{"formula": "Sr2MgAg", "sg": "R3m, No. 160", "xc": "PET-OMat-S (machine-learned potential)", "remark": "without LO-TO splitting", "highest Γ-point phonon frequency [cm^-1]": 225}
{"formula": "Be2Cd2STe3", "sg": "Pmm2", "xc": "DFT-PBEsol", "remark": "without LO-TO splitting", "highest Γ-point phonon frequency [cm^-1]": 491}
{"formula": "MgLa2FeSe6", "sg": "R-3", "xc": "DFT-r2SCAN", "remark": "doubtful; without LO-TO splitting", "highest Γ-point phonon frequency [cm^-1]": 250}
{"formula": "Sc3Al2GaN6", "sg": "P3m1, No. 156", "xc": "PET-MAD-S 1.6+D3(BJ) (machine-learned potential)", "remark": "without LO-TO splitting", "highest Γ-point phonon frequency [cm^-1]": 809}
{"formula": "ZrFe4Au", "sg": "F-43m", "case": "-0.5% biaxial strain in the (001) plane", "xc": "DFT-PBEsol", "remark": "without LO-TO splitting", "highest Γ-point phonon frequency [cm^-1]": 322}
{"formula": "Ba2SrCaS4", "sg": "P2/m, No. 10", "xc": "PET-MAD-S 1.6+D3(BJ) (machine-learned potential)", "remark": "without LO-TO splitting", "highest Γ-point phonon frequency [cm^-1]": 257}
{"formula": "BaIrH6", "sg": "R-3m", "xc": "DFT-r2SCAN", "remark": "without LO-TO splitting", "highest Γ-point phonon frequency [cm^-1]": 2142}
{"formula": "MnNiO2", "sg": "Cmmm, No. 65", "case": "4 GPa", "xc": "DFT-r2SCAN", "remark": "without LO-TO splitting", "highest Γ-point phonon frequency [cm^-1]": 526}
{"formula": "RuIr2Cu", "sg": "P4/mmm, No. 123", "xc": "DFT-PBEsol", "remark": "without LO-TO splitting", "highest Γ-point phonon frequency [cm^-1]": 243}
{"formula": "ScN", "sg": "P-6m2", "xc": "DFT-PBEsol", "remark": "without LO-TO splitting", "highest Γ-point phonon frequency [cm^-1]": 329, "measured": "ScN (Fm-3m): highest zone-centre phonon 340.7 cm⁻¹ (film, spectroscopic ellipsometry)"}
{"formula": "Ba2MnTeO6", "sg": "Fm-3m", "case": "+1.5% biaxial strain in the (001) plane, other dimensions held", "xc": "MACE-MPA-0 (machine-learned potential)", "remark": "not the ground state; without LO-TO splitting", "highest Γ-point phonon frequency [cm^-1]": 643}
{"formula": "In4AuSb5", "sg": "R3m", "xc": "PET-OMat-S (machine-learned potential)", "remark": "without LO-TO splitting", "highest Γ-point phonon frequency [cm^-1]": 163}
{"formula": "TiSe3 (titanium triselenide)", "sg": "P21/m, No. 11", "case": "under +3.6% shear between [010] and [100]", "xc": "r²SCAN+D3(BJ)", "remark": "without LO-TO splitting", "highest Γ-point phonon frequency [cm^-1]": 338}
{"formula": "CsRbMg2As2", "sg": "P4mm, No. 99", "xc": "DFT-PBEsol", "remark": "without LO-TO splitting", "highest Γ-point phonon frequency [cm^-1]": 285}
{"formula": "YZnAsS", "sg": "R-3m, No. 166", "case": "in the unit cell of YZnPS", "xc": "HSE06+D3(BJ)", "remark": "without LO-TO splitting", "highest Γ-point phonon frequency [cm^-1]": 311}
{"formula": "CuLu3Sb2Te2", "sg": "P-4m2, No. 115", "xc": "DFT-PBEsol", "remark": "without LO-TO splitting", "highest Γ-point phonon frequency [cm^-1]": 171}
{"formula": "Ta2PtCu3", "sg": "R-3m, No. 166", "case": "in the unit cell of Ta2PtAl3", "xc": "DFT-HSE06", "remark": "without LO-TO splitting", "highest Γ-point phonon frequency [cm^-1]": 305}
{"formula": "Sn2CGe", "sg": "P63mc, No. 186", "xc": "DFT-PBEsol", "remark": "without LO-TO splitting", "highest Γ-point phonon frequency [cm^-1]": 529}
{"formula": "Ca3AgMg2", "sg": "P4/mmm, No. 123", "xc": "DFT-PBEsol", "remark": "without LO-TO splitting", "highest Γ-point phonon frequency [cm^-1]": 207}
{"formula": "CaIrRuGe2", "sg": "I-4m2, No. 119", "xc": "DFT-PBEsol", "remark": "without LO-TO splitting", "highest Γ-point phonon frequency [cm^-1]": 277}
{"formula": "BiMoN3", "sg": "Cmcm, No. 63", "case": "under biaxial strain of -3% in the (001) plane", "xc": "WC", "remark": "without LO-TO splitting", "highest Γ-point phonon frequency [cm^-1]": 872}
{"formula": "TaAg2Cu3", "sg": "P4mm, No. 99", "case": "16 GPa", "xc": "DFT-HSE06", "remark": "without LO-TO splitting", "highest Γ-point phonon frequency [cm^-1]": 258}
{"formula": "Ni3In2Sn", "sg": "P6/mmm, No. 191", "xc": "MACE-MPA-0 (machine-learned potential)", "remark": "without LO-TO splitting", "highest Γ-point phonon frequency [cm^-1]": 224}
{"formula": "TaZrWMo", "sg": "P4mm, No. 99", "xc": "DFT-HSE06", "remark": "without LO-TO splitting", "highest Γ-point phonon frequency [cm^-1]": 224}